Simulation summary

| crystal | space group | system | functional | remark | result | experiment |
|---|---|---|---|---|---|---|
| CaCdAsH | P63mc, no. 186 | uniaxial ε_[11-20] = +1.5%, ε_⊥ = 0 | HSE06 | - | calculated smallest direct gap 1.805 eV; energy relative to the unstrained cell 1.324 meV/atom; uniaxial stress, positive in tension 1.439 GPa | - |
| Cs2OsO2F4 | C2/m, no. 12 | uniaxial ε_[001] = +2.4%, ε_⊥ = 0 | HSE06 | - | calculated band gap 3.2 eV | - |
| GdSnAl3 | I4mm, no. 107 | - | LDA+U | - | volume 21 Å³/atom | - |
| InAl4PAs4 | R3m, no. 160 | uniaxial strain ε = -1.5% along [0001] | PBEsol | without LO-TO splitting | highest zone-center phonon 434 cm-1 | - |
| Mg4Zn2In | R-3m, no. 166 | - | PET-MAD-S 1.6 (machine-learned potential) | - | elastic constant C44 13.51 GPa; Poisson's ratio (Hill average) 0.397; longitudinal speed of sound in a polycrystal 3.808 km/s; transverse speed of sound in a polycrystal 1.573 km/s; elastic Debye temperature 193.4 K | - |
| Ni4LiSb | C2/m, no. 12 | - | PBEsol+DMFT | - | calculated band gap 0.0 eV | - |
| PtTiCuAl | P42/mmc, no. 131 | - | r2SCAN | - | magnetic moment 0.2 μB/atom | - |
| BaSr2Zn3O6 | C2, no. 5 | 6 GPa | r2SCAN | - | static dielectric constant 12 | - |
| ScZrN | P-6m2, no. 187 | - | HSE06 | - | bulk modulus 129 GPa | - |
| chalcostibite CuSbS2 | - | - | HSE06 | - | volume 21 Å³/atom | volume 20.69 Å³/atom (diffraction) |
| GeSb2STe3 | R3m, no. 160 | - | r2SCAN | doubtful: it includes the strain energy of another functional's geometry | formation energy -0.1 eV/atom | - |
| MgHfIrZn | F-43m, no. 216 | - | HSE06 | - | formation energy -0.5 eV/atom | - |
| Y2Pt2Te | P-6m2, no. 187 | cell parameters taken from Y2Ni2Te | PBEsol | doubtful: two programs disagree under PBEsol | Drude plasma energy (mean over directions) 1.630 eV | - |
| Ba6NaCd2In3 | Immm, no. 71 | - | HSE06 | doubtful: it includes the strain energy of another functional's geometry | energy of mixing from Ba2CdIn and Ba2NaIn in the Fm-3m structure -5.894 meV/atom | - |
| BaFe2Sb2 | I4/mmm, no. 139 | - | TM | not the ground state | formation energy -0.3 eV/atom | - |
| HfRhNiZn | I-4m2 | - | PBEsol+DMFT | - | largest lasting moment of a d shell in the paramagnet 0.031 μB; largest instantaneous moment of a d shell 1.158 μB; mass enhancement of the quasiparticles 1.087 | - |
| KNaCa2Cl2Br4 | Amm2, no. 38 | - | optB86b-vdW | - | energy of mixing from KCaClBr2 and NaCaClBr2 in the Cmcm structure 2.616 meV/atom | - |
| W2MoSi2C5 | P3m1, no. 156 | - | PBEsol+SOC | - | density of states within about 0.2 eV of the Fermi level 0.405 states/eV per atom | - |
| MgMnNi4Au2N2 | I4/mmm, no. 139 | (100) biaxial strain, ε_∥ = -3%, ε_⊥ = 0 | r2SCAN+rVV10 | not the ground state | calculated band gap 0.0 eV | - |
| MgAc2O4 | I4/mmm, no. 139 | - | PBEsol | - | elastic Debye temperature 405.6 K | - |
| monoclinic Cu2SiS3 | Cc, no. 9 | uniaxial strain ε = +3.6% along [001] | r2SCAN+D4 | - | energy relative to the unstrained cell 7.349 meV/atom; uniaxial stress, positive in tension 3.832 GPa | - |
| AgCuAl2Te4 | I-42m, no. 121 | - | LDA | - | hole mass (harmonic mean over directions) 0.209 m_e | - |
| WMoTiC3 | P-6, no. 174 | - | BEEF-vdW | - | volume 11 Å³/atom | - |
| LaW2SiGeC | P4mm, no. 99 | - | PBEsol | - | calculated band gap 0.0 eV | - |